With LDA, we obtain for Ag2PdSe (space group Cmcm, No. 63) (-2.25% biaxial strain in the (001) plane, other dimensions held) a theoretical bandgap of 0.00 eV.
Calculations on Ta3C (space group Cmcm, No. 63) with r2SCAN yield a formation energy from the elements of -0.15 eV per atom.
Calculations on Zr2Al2TeSe (space group P4mm, No. 99) with r2SCAN yield a cell volume per atom of 22.0 Å³ per atom.
Calculations on BiInCsH (space group P3m1, No. 156) with HSE06 yield a cell volume per atom of 33.8 Å³ per atom.
Calculations on Al2In4NAs5 (space group P3m1, No. 156) (-3% biaxial strain in the (0001) plane) with PBEsol yield a strain energy per atom of 18.12 meV per atom and a mean in-plane stress (negative in compression) of -4.014 GPa.
Calculations on Al3Ga5TeSe7 (space group P3m1, No. 156) with r2SCAN+D3(BJ) yield a formation energy from the elements of -0.69 eV per atom.
Calculations on alpha-YSF with PBEsol yield a median photon energy hν for optical transitions of 6.020 eV.
Calculations on ZrPt8 (space group I4/mmm, No. 139) with PBEsol yield a cell volume per atom of 15.4 Å³ per atom.
Calculations on D03 Fe3Ge (spins ferromagnetic) with PBEsol yield a cell volume per atom of 11.3 Å³ per atom. In the lab, Fe3Ge (P63/mmc) shows a volume of 12.21 Å³/atom (diffraction).
Calculations on PtScNS (space group P4/mmm, No. 123) with mBEEF yield a cell volume per atom of 14.2 Å³ per atom.
Calculations on MnRaTeO6 (space group P312, No. 149) (at 6 GPa) with AK13 yield a hole conductivity effective mass (directional harmonic mean) of 2.667 m0 and a largest on-site spin moment of 2.902 μB.
Calculations on Fe2Si8As3P5 (space group P1) (P1 order with 58% unlike pairs) with PBEsol yield a formation energy from the elements of -0.28 eV per atom.